Task: estimate the HISS result for TiNb₂WP₄ (titanium niobium tungsten phosphide) [#25].
Answer: mean atomic volume 14.9 Å^3/atom

Task: estimate the OFR2 result for Cu₂InMnSe₄ (copper indium manganese selenide) [#121].
Answer: electronic density of states near the Fermi level (within about 0.2 eV) 0.374 states/eV per atom, spin polarisation near the Fermi level 93.10 % and maximum atom-resolved spin moment 4.072 μ_B

Q: What does HSE06 give for PtS [P42/m] (-1.5% biaxial strain in the (001) plane) (remark: without LO-TO splitting)?
A: The highest optical phonon frequency at Γ is 454 1/cm.

Q: What does r2SCAN give for BaHfV₂O₈ (barium hafnium vanadium oxide) [#164] (+2% biaxial strain in the (10-10) plane, other dimensions held) (remark: without LO-TO splitting)?
A: The highest optical phonon frequency at Γ is 971 1/cm.

Task: estimate the rVV10 result for HfPtSSe₃ [#156] (at 3 GPa) (remark: without LO-TO splitting).
Answer: highest optical phonon frequency at Γ 291 1/cm

Q: What does MACE-MPA-0 (machine-learned potential) give for HfZrRu₂Sb₂ (hafnium zirconium ruthenium antimonide) [#115] (+2.4% uniaxial strain along [110], other dimensions held)?
A: The strain energy is 8.648 meV/atom and the uniaxial normal stress (compression negative) is 5.362 GPa.

Task: estimate the PET-OMAD-S (machine-learned potential) result for Na₂MgZrTe₄ (sodium magnesium zirconium telluride) [#10].
Answer: formation enthalpy -0.89 eV atom⁻¹

Q: What does LAK give for Hf4AsGeN2 [P-6m2] (on the lattice of Hf4AuGeN2)?
A: The electronic density of states near the Fermi level (within about 0.2 eV) is 0.333 states/eV per atom.

Task: estimate the LDA result for AlBN₂ [#115] (-1% biaxial strain in the (001) plane).
Answer: strain energy 2.739 meV/atom and average in-plane normal stress (+ tensile, − compressive) -5.534 GPa

Q: What does PBEsol give for AgIrS₂ (silver iridium sulfide) [#164]?
A: The G_VRH is 14.05 GPa, the isotropic Young's modulus in the Voigt–Reuss–Hill (VRH) scheme is 40.56 GPa, the elastic stiffness constant C11 is 188.8 GPa, the elastic stiffness constant C12 is 93.17 GPa and the elastic stiffness constant C13 is 93.13 GPa.

Task: estimate the r2SCAN result for NbAgCo₂Ni₂ intermetallic [#44] (remark: doubtful).
Answer: formation enthalpy 0.00 eV atom⁻¹

Task: estimate the LDA result for AgZnSbO4 [I-4].
Answer: mean atomic volume 15.3 Å^3/atom

Q: What does r²SCAN+D3(BJ) give for LuWO₄ (lutetium tungsten oxide) [#13] (+1.6% biaxial strain in the (010) plane)?
A: The mean atomic volume is 11.8 Å^3/atom.

Q: What does PBEsol give for Ti₂InN (titanium indium nitride) [#166]?
A: The frequency of the lowest Γ-point optical mode (negative values denote imaginary frequencies) is 105.3 1/cm, the basal-plane ρe-ph at 300 K is 50.04 μΩ-cm, the phonon contribution to the c-axis resistivity at 300 K is 46.18 μΩ-cm, the electron-phonon mass enhancement parameter λ is 1.123 and the 300 K electron mean free path is 4.867 nm.

Task: estimate the MACE-MPA-0 (machine-learned potential) result for MoPtNi₂ intermetallic [#25].
Answer: G_VRH 79.63 GPa, isotropic Young's modulus in the Voigt–Reuss–Hill (VRH) scheme 214.6 GPa, Poisson's ratio (Voigt–Reuss–Hill average) 0.348, longitudinal acoustic velocity (polycrystalline average) 5.158 km/s, aggregate shear-wave velocity VS 2.492 km/s and elastic Debye temperature θD 352.7 K

Q: What does HSE06 give for PbMg2S2Se [Cmc21] (remark: without LO-TO splitting)?
A: The highest optical phonon frequency at Γ is 358 1/cm.

As measured, SrNiF6 (R-3m) has a volume of 12.02 Å³/atom (diffraction).
Q: What does SCAN give for SrNiF₆ (strontium nickel fluoride) [#166]?
A: The mean atomic volume is 11.9 Å^3/atom.

Q: What does r²SCAN+D3(BJ) give for Hf₂SnS₆ (hafnium tin sulfide) [#12]?
A: The length of lattice vector a is 19.03 Å, the b is 3.633 Å, the cell length c is 5.923 Å, the density is 5.417 g/cm3, the average nearest-neighbour interatomic distance is 2.525 Å and the interaxial angle β in the conventional cell is 90.73 °.

Q: What does r2SCAN give for BaSrMo₂O₈ (barium strontium molybdenum oxide) [#6] (-1.6% biaxial strain in the (100) plane)?
A: The mean atomic volume is 16.2 Å^3/atom.

Q: What does rMS-RPBEl give for MgLa₂Y intermetallic [#99]?
A: The electronic density of states near the Fermi level (within about 0.2 eV) is 1.297 states/eV per atom and the mean Fermi velocity ⟨vF⟩ is 2.723 10⁵ m/s.

Q: What does PET-OMat-S (machine-learned potential) give for CsMgAuS₂ (cesium magnesium gold sulfide) [#67]?
A: The G_VRH is 7.56 GPa, the isotropic Young's modulus in the Voigt–Reuss–Hill (VRH) scheme is 20.06 GPa, the Poisson's ratio (Voigt–Reuss–Hill average) is 0.326, the longitudinal acoustic velocity (polycrystalline average) is 2.449 km/s, the aggregate shear-wave velocity VS is 1.243 km/s and the elastic Debye temperature θD is 136.0 K.

Q: What does HSE06 give for rock-salt HfC [Fm-3m] (+1.5% uniaxial strain along [110])?
A: The electronic density of states near the Fermi level (within about 0.2 eV) is 0.098 states/eV per atom, the strain energy is 3.784 meV/atom and the uniaxial normal stress (compression negative) is 6.616 GPa.

Task: estimate the HSE06 result for Y4SiGeS2 [I-4m2].
Answer: computed energy band gap 0.00 eV

Task: estimate the PBEsol result for Hf₃NbC₂N₂ [#25].
Answer: frequency of the lowest Γ-point optical mode (negative values denote imaginary frequencies) 121.4 1/cm, electron-phonon mass enhancement parameter λ 0.457 and 300 K electron mean free path 7.459 nm

Q: What does PBEsol give for MgSn₂ intermetallic [#166]?
A: The bulk modulus is 42 GPa.

Q: What does BEEF-vdW give for TiNbMoPt intermetallic [#216]?
A: The electronic density of states near the Fermi level (within about 0.2 eV) is 1.042 states/eV per atom and the mean Fermi velocity ⟨vF⟩ is 3.086 10⁵ m/s.

Q: What does r2SCAN give for LaY₂Cd₃ intermetallic [#164]?
A: The formation enthalpy is -0.39 eV atom⁻¹.

Q: What does PBEsol give for Sn₂Pb₃Si₃ (tin lead silicide) [#160] (remark: without LO-TO splitting)?
A: The highest optical phonon frequency at Γ is 525 1/cm.

Q: What does WC give for ZrZnGa2 [P4/mmm] (at 1.5 GPa)?
A: The computed energy band gap is 0.00 eV.

Q: What does PBEsol give for SnGe₅N₈ [#6]?
A: The effective mass of electrons is 0.22 m0.

Q: What does PBEsol give for stannite-type Ag₂ZnGeS₄?
A: The hole effective mass (harmonic mean over directions) is 0.242 m0, the G_VRH is 21.83 GPa, the isotropic Young's modulus in the Voigt–Reuss–Hill (VRH) scheme is 59.34 GPa, the elastic stiffness constant C11 is 82.77 GPa and the elastic stiffness constant C12 is 59.16 GPa.

Task: estimate the LDA result for YNiRh intermetallic [#187] (on the lattice of YNiCu).
Answer: computed energy band gap 0.00 eV